BaFeF5 (P21/c): calculated and measured properties

### Volume
| source | value | notes |
|---|---|---|
| r²SCAN+U | 15.31 Å³/atom | calculated |
| experiment | 15.30 Å³/atom | diffraction |